Computed values

tetragonal TiF4 (space group I4/mmm) | PBE+D3(BJ) (remark: doubtful) | mean atomic volume: 12.9 Å3/atom
cubic SrTiO3 (space group Pm-3m), -1% biaxial strain in the (110) plane | DFT-PBE | mean atomic volume: 12.1 Å3/atom; vs experimental value: unstrained SrTiO3 (Pm-3m): volume 11.85 Å³/atom (diffraction)
trigonal ordered Ga0.5Al0.5As (space group P3m1) | DFT-PBEsol | mean atomic volume: 22.8 Å3/atom
B2 YZn (space group Pm-3m), at 4 GPa | DFT-r2SCAN | mean atomic volume: 21.4 Å3/atom; vs experimental value: YZn (Pm-3m) at ambient pressure: volume 22.90 Å³/atom (diffraction)
orthorhombic ordered Sn0.5Ge0.25Si0.25 (space group C222) | DFT-PBEsol | mean atomic volume: 21.8 Å3/atom
rhombohedral CaCd (space group R-3m) | optB88-vdW (remark: doubtful: it relaxed to a cell whose proportions differ from the given one's by over 8%) | mean atomic volume: 31.8 Å3/atom
PdHgPb4 (space group I422), +1% uniaxial strain along [001] | AM05 | mean atomic volume: 25.6 Å3/atom
AuCu3-type LaPd3, (001) in-plane biaxial strain of -1% | PET-MAD-S 1.6 (machine-learned potential) | mean atomic volume: 18.3 Å3/atom; vs experimental value: unstrained LaPd3 (Pm-3m): volume 18.85 Å³/atom (diffraction)
monoclinic NbW2Si6 (space group C2/m) | DFT-PBE | mean atomic volume: 14.0 Å3/atom
monoclinic Ga6AsSb5 (space group Cm) | PET-MAD-S 1.6 (machine-learned potential) | mean atomic volume: 27.8 Å3/atom
GeSb2S4 (space group R3m), +0.5% uniaxial strain along [0001] | DFT (LDA) | mean atomic volume: 21.6 Å3/atom
tetragonal ordered Rb0.5Li0.5PbCl3 (space group P4/mmm), under an applied pressure of 3 GPa | SevenNet-0 (machine-learned potential) | mean atomic volume: 32.3 Å3/atom
HfZrTi2S8 (space group Cmm2) | SevenNet-0+D3(BJ) (machine-learned potential) | mean atomic volume: 20.8 Å3/atom
Cd3In2O6 (space group R3m) | DFT-PBEsol | mean atomic volume: 14.9 Å3/atom
Hg2Zn5S6Te (space group R3m), +2% biaxial strain in the (0001) plane | Stillinger-Weber (force field) | mean atomic volume: 23.0 Å3/atom
WZ InAs | DFT-r2SCAN | mean atomic volume: 28.5 Å3/atom; vs experimental value: InAs (F-43m): volume 27.79 Å³/atom (diffraction)
tetragonal Sr2CaTi2O7 (space group I4mm) | SevenNet-0 (machine-learned potential) | mean atomic volume: 12.9 Å3/atom
triclinic CaZrC4 (space group P-1), (001) in-plane biaxial strain of +1.2% | DFT-PBEsol | mean atomic volume: 12.8 Å3/atom
monoclinic TiSiO4 (space group P2) | MACE-MPA-0 (machine-learned potential) | mean atomic volume: 16.7 Å3/atom
orthorhombic ZnSiO3 (space group Imm2), (100) in-plane biaxial strain of +1.2% | rigid-ion Morse (force field) | mean atomic volume: 9.2 Å3/atom; vs experimental value: unstrained ZnSiO3 (C2/c): volume 11.05 Å³/atom (diffraction)
trigonal Cd6SeS2Te3 (space group P31m) | DFT (LDA) | mean atomic volume: 29.0 Å3/atom
WGeSiO6 (space group P2), +1.5% uniaxial strain along [001] | DFT-PBE | mean atomic volume: 16.5 Å3/atom
tetragonal GeBiSbSe4 (space group I-4m2), under an applied pressure of 2 GPa | DFT (LDA) | mean atomic volume: 25.5 Å3/atom
rhombohedral InGaZnO4 (space group R3m) | PET-MAD-S 1.6 (machine-learned potential) | mean atomic volume: 11.6 Å3/atom